Simulation summary

L12 MnPd$_{3}$ / DFT (r2SCAN) / cell volume per atom: 14.8 Å³ per atom; vs measured: MnPd3 (I4/mmm): volume = 14.83 Å³/atom (diffraction)
YZrB4 in Immm / DFT (r2SCAN) / B–B nearest-neighbor distance: 1.86 angstrom / Y–B nearest-neighbor distance: 2.62 angstrom / Zr–B nearest-neighbor distance: 2.62 angstrom
Au$_{4}$Ga$_{3}$Sn in Pmm2, No. 25 / DFT (r2SCAN) / ΔE$_{f}$: -0.12 eV/atom
K$_{2}$PtF$_{6}$ in P$\bar{3}$m1, No. 164 / DFT (r2SCAN) / G-modulus: 16.4 GPa / Young's modulus (Y): 42.3 GPa / ν: 0.29 / calculated density: 4.88 g/cc / bulk modulus of elasticity: 33.1 GPa / Ranganathan–Ostoja-Starzewski anisotropy index: 0.36
Ba$_{2}$CuZrSe$_{5}$ in Cmc2$_{1}$, No. 36 / r2SCAN+rVV10 / cell volume per atom: 27.1 Å³ per atom
Sc$_{3}$Ag$_{3}$Ge$_{2}$Si in P$\bar{6}$2m, No. 189 / DFT (r2SCAN) / reflectivity (450 nm): 48 % / reflectivity (550 nm): 50 % / reflectivity (633 nm): 48 % / reflectivity (650 nm): 48 %
Ba$_{2}$Sr$_{3}$Si$_{4}$ in P2$_{1}$/c, No. 14 / DFT (r2SCAN) / cell volume per atom: 32.6 Å³ per atom
LaCu$_{3}$Zn$_{2}$ in P6/mmm, No. 191 / DFT (r2SCAN) / zinc 3d occupation number per atom: 9.9 / centroid of the occupied Zn 3d PDOS (E$_{F}$ = 0): -7.55 eV
TaSb in P4/nmm, No. 129, 121Sb Mössbauer parameters / r2SCAN+rVV10 / isomer shift (IS) at the Sb site relative to InSb: 0.02 mm/s / eQV_zz(Sb): -2.91 mm/s / V$_{zz}$(Sb): 6.65 ×10²¹ V/m² / asymmetry parameter η of the Sb EFG tensor: 0.00
CoTiO$_{3}$ in R$\bar{3}$, No. 148 / r2SCAN+U / m$_{h}$* (ab plane): 9.6 mₑ / hole effective mass along [001]: 24 mₑ
CdC$_{2}$O$_{2}$N$_{2}$H$_{6}$I$_{2}$ in P$\bar{1}$, No. 2 / r2SCAN+rVV10 / electron effective mass at 8° from the a axis: 0.55 mₑ / m$_{e}$* at 16° from b: 2.1 mₑ / electron m* at 8° relative to the a–b plane normal: 12 mₑ
Sc$_{5}$Al in Cmmm, No. 65 / DFT (r2SCAN) / cell volume per atom: 23.0 Å³ per atom
Li$_{4}$ZnNpO$_{6}$ in C2, No. 5 / DFT (r2SCAN) / conduction-band density-of-states effective mass: 4.9 mₑ / conduction-band effective DOS at 300 K: 2.8e+20 cm⁻³ / splitting between the lowest CB and the next like-spin CB: 0.10 eV / absolute energy difference between the majority- and minority-spin conduction band edges: 0.09 eV / valence-band density-of-states effective mass: 34 mₑ / 300 K effective density of valence-band states N$_{V}$: 5e+21 cm⁻³
SmLuS$_{3}$ in Cmcm, No. 63 / DFT (r2SCAN) / conduction-band density-of-states effective mass: 0.57 mₑ / conduction-band effective DOS at 300 K: 1.1e+19 cm⁻³ / ΔE to next CB: 0.82 eV / hole effective mass: 0.71 mₑ / valence-band density-of-states effective mass: 0.85 mₑ / 300 K effective density of valence-band states N$_{V}$: 2e+19 cm⁻³
YMn₃B₂ in P6/mmm / DFT (r2SCAN) / cell volume per atom: 12.3 Å³ per atom
Mg14AlSb in Amm2 / DFT (r2SCAN) / cell volume per atom: 22.2 Å³ per atom
Rb$_{2}$U$_{2}$SnSe$_{6}$ in C2/m, No. 12 / r2SCAN+rVV10 / mean Bader basin volume V$_{Bader}$ of Rb: 29.5 Å^3 / mean Bader basin volume V$_{Bader}$ of U: 21.1 Å^3 / mean Bader basin volume V$_{Bader}$ of Sn: 24.3 Å^3 / mean Bader basin volume V$_{Bader}$ of Se: 38.0 Å^3
LiGa4I5 in I4 / r2SCAN+rVV10 shifted to the HSE06 gap / calculated optical absorption onset relative to E$_{g}$: 0.03 eV / photon energy at which the direct absorption coefficient reaches 10 μm⁻¹: 2.78 eV / direct contribution to the absorption coefficient at 589 nm: 0.00 per μm / η$_{max}$ of an ideal 0.5 μm thick solar cell (direct transitions only): 16.6 %
Co$_{2}$Pt$_{2}$GeSi in P4mm, No. 99 / DFT (r2SCAN) / G-modulus: 51.4 GPa / Young's modulus (Y): 142 GPa / ν: 0.39 / calculated density: 12.8 g/cc / bulk modulus of elasticity: 207 GPa / Ranganathan–Ostoja-Starzewski anisotropy index: 0.42
KSb$_{2}$(PO$_{4}$)(SO$_{4}$)$_{2}$ in P$\bar{1}$, No. 2 / DFT (r2SCAN) / G-modulus: 17.6 GPa / Young's modulus (Y): 44.3 GPa / ν: 0.26 / calculated density: 3.68 g/cc / bulk modulus of elasticity: 27.7 GPa / Ranganathan–Ostoja-Starzewski anisotropy index: 1.3
FeRh$_{4}$Zn$_{2}$Sn in P4/mmm, No. 123 / DFT (r2SCAN) / ħω_p (intraband, unscreened): 4.14 eV / lowest bare plasma energy over all polarisations: 3.94 eV / lowest bulk plasmon energy: 13.79 eV / fraction of incident sunlight absorbed by an opaque specimen: 44 % / visible light transmittance of a 10 nm film: 19 % / hyperbolic bandwidth: 0.00 eV
Rb$_{4}$FeSbCl$_{12}$ in P4/mmm, No. 123 / r2SCAN+U+rVV10 / ΔE$_{hull}$: 0.0 meV per atom / calculated density: 3.20 g/cc / formation energy E$_{f}$ calculated with spin–orbit coupling (SOC): -1.600 eV/atom
Na2SnS2F2 in C2/m / r2SCAN shifted to the HSE06 gap / RI (long-wavelength limit): 1.94 / high-frequency dielectric constant ε$_{∞}$: 3.78 / refractive index at a wavelength of 589 nm: 2.01 / long-wavelength birefringence: 0.344 / Δn(589 nm): 0.395 / Abbe value: 20
C$_{15}$H$_{12}$N$_{6}$OPbS$_{2}$ in P$\bar{1}$, No. 2 / r2SCAN+rVV10 / oxygen 2p occupation number per atom: 4.6 / DOS-weighted average of E − E$_{VBM}$ over occupied O 2p states: -3.88 eV / nitrogen 2p occupation number per atom: 3.5 / DOS-weighted average of E − E$_{VBM}$ over occupied N 2p states: -4.06 eV / hydrogen 1s occupation number per atom: 0.7 / DOS-weighted average of E − E$_{VBM}$ over occupied H 1s states: -6.12 eV
LaMgRh in Pnma, No. 62 / DFT (r2SCAN) / lanthanum 5d occupation number per atom: 2.4 / centroid of the occupied La 5d PDOS (E$_{F}$ = 0): -2.18 eV / lanthanum 4f occupation number per atom: 0.2 / centroid of the occupied La 4f PDOS (E$_{F}$ = 0): -1.75 eV / rhodium 4d occupation number per atom: 8.6 / centroid of the occupied Rh 4d PDOS (E$_{F}$ = 0): -2.27 eV
ScNiGaN in P4/nmm, No. 129 / DFT (r2SCAN) / lightness (L*): 71 / CIELAB red-green coordinate a*: 1 / CIELAB b* (+ yellow, − blue): 5 / C*: 5
C$_{11}$H$_{12}$Cl$_{2}$N$_{6}$O in P$\bar{1}$, No. 2 / r2SCAN+SOC / valence-band spin splitting Δ$_{v}$: 0.00 meV / valence-band spin-splitting coefficient α: 0.00 eV Å / spin splitting Δ$_{CB}$: 0.00 meV / conduction-band spin-splitting coefficient α: 0.00 eV Å
In$_{10}$GaSn$_{4}$ in I4/m, No. 87 / DFT (r2SCAN) / In 5s PDOS at E$_{F}$ (states/eV/In atom): 0.10 / In 5p PDOS at E$_{F}$ (states/eV/In atom): 0.16 / Ga 4s PDOS at E$_{F}$ (states/eV/Ga atom): 0.056 / Ga 4p PDOS at E$_{F}$ (states/eV/Ga atom): 0.15 / Sn 5s PDOS at E$_{F}$ (states/eV/Sn atom): 0.052 / Sn 5p PDOS at E$_{F}$ (states/eV/Sn atom): 0.17
Sc6C2ON2 in C2/m / DFT (r2SCAN) / ρ × λ (worst axis): 83.4 ×10⁻¹⁶ Ω m²
Y$_{4}$Cu$_{7}$O$_{16}$ in P$\bar{1}$, No. 2 / DFT (r2SCAN) / mean Bader basin volume V$_{Bader}$ of Y: 11.8 Å^3 / mean Bader basin volume V$_{Bader}$ of Cu: 9.1 Å^3 / mean Bader basin volume V$_{Bader}$ of O: 11.8 Å^3
La$_{2}$Ni$_{4}$SnGe$_{3}$ in P$\bar{4}$m2, No. 115 / DFT (r2SCAN) / germanium 4p occupation number per atom: 3.1 / centroid of the occupied Ge 4p PDOS (E$_{F}$ = 0): -3.12 eV
C$_{14}$H$_{14}$O$_{2}$ in P$\bar{1}$, No. 2 / r2SCAN+rVV10 / C$_{45}$: 0.7 GPa / C$_{46}$: 1.4 GPa / C$_{56}$: 1.1 GPa